First-principles data

Compound & Symmetry & Case & experiment & Theory & Remark & Result \\
\hline
tetragonal lithium orthoniobate & #139 & +1.5% biaxial strain in the (110) plane & - & GGA-PBEsol & - & lowest Γ-point phonon frequency excluding acoustic modes (imaginary reported as negative) -162.9 cm-1 \\
rhombohedral GeS4Sc2 & #166 & - & - & rVV10 & - & formation energy -0.88 eV/atom \\
monoclinic Br2HfSe2 & #12 & - & - & MACE-MPA-0+D3(BJ) (machine-learned potential) & - & compression modulus 27 GPa \\
trigonal Cd3HgTe6Zn2 & #156 & at 0.5 GPa & - & GGA-PBEsol & - & computed minimum vertical band gap 0.276 eV \\
NiPtAl2 & P4/mmm & - & - & optB88-vdW & - & mean atomic volume 13.5 Å^3/atom \\
orthorhombic CuHfMgZn & #44 & - & - & BEEF-vdW & - & DOS near EF (about ±0.4 eV) 0.386 states/eV per atom \\
Ca3BeN2O & P4/mmm & - & - & GGA-PBEsol & - & formation energy -1.63 eV/atom \\
orthorhombic BeCdSe2 & #31 & - & - & TASK & - & average electron effective mass 0.23 mₑ \\
B2PAs & P-4m2 & +1.5% shear strain between [100] and [001] & - & r²SCAN & - & average nearest-neighbour interatomic distance 1.993 angstrom; shortest As–X distance (X in the first shell) 2.043 angstrom; maximum first-shell bond length around arsenic 2.062 angstrom \\
Ti8Si5C & I-4 & - & - & HSE06 & - & mean atomic volume 14.5 Å^3/atom \\
scheelite calcium tungstate & - & +1.5% uniaxial strain along [001] & - & DD-RSH-CAM & - & computed minimum vertical band gap 7.527 eV \\
In2Ga2N3Sb & R3m & at 16 GPa & - & LDA & - & mean atomic volume 14.8 Å^3/atom \\
orthorhombic GePb4Sn3 & #38 & -2.4% biaxial strain in the (010) plane & - & GGA-PBEsol & - & DOS near EF (about ±0.2 eV) 0.175 states/eV per atom; strain energy 8.451 meV/atom; mean biaxial stress (tension positive) -1.552 GPa \\
Na2LaScSeS3 & Pm & - & - & optB86b-vdW & - & mean atomic volume 23.2 Å^3/atom \\
B11 CuTi & - & +3% shear strain between [100] and [001] & - & HISS & - & computed E_gap 0.00 eV \\
tetragonal BCu4Ni2Ti2 & #139 & - & - & GGA-PBEsol & - & lowest Γ-point phonon frequency excluding acoustic modes (imaginary reported as negative) -51.79 cm-1 \\
rhombohedral BiTeYb2 & #166 & - & - & rVV10+U & doubtful: it relaxed to a cell whose proportions differ from the given one's by over 8% & mean atomic volume 33.4 Å^3/atom \\
beta-gallium(III) oxide & - & -2.4% biaxial strain in the (100) plane & unstrained Ga2O3 (C2/m): volume 10.44 Å³/atom (273 K, diffraction) & PET-OMat-S (machine-learned potential) & - & mean atomic volume 10.8 Å^3/atom \\
hexagonal KSiTl & #187 & - & - & GGA-PBEsol & without LO-TO splitting & highest Γ-point phonon frequency 271 cm-1 \\
cubic F6GaNb & #225 & - & - & rMGGAC & - & computed E_gap 3.19 eV \\
AlB2-type zirconium diboride & - & -1.6% uniaxial strain along [1-100] & - & GGA-PBEsol & - & lowest Γ-point phonon frequency excluding acoustic modes (imaginary reported as negative) 457.5 cm-1 \\
LaInGa & P3m1 & - & - & GGA-PBEsol & - & formation energy -0.59 eV/atom \\
trigonal C3HfTi2 & #156 & - & - & GLLB-SC & - & computed minimum vertical band gap 1.171 eV \\
trigonal C2In2TiV3 & #156 & - & - & MS0 & - & mean atomic volume 13.5 Å^3/atom \\